First-principles data

LaPd$_2$Ge$_2$ (I4/mmm, no. 139) was studied in r2SCAN meta-GGA, where its atomic volume equals 19.5 Å3/atom.
Within DFT (PBEsol), HgSe (C2/c, no. 15) is found to have an atomic volume of 29.0 Å3/atom. In experiments on HgSe (F-43m), the volume is 28.07 Å³/atom (diffraction).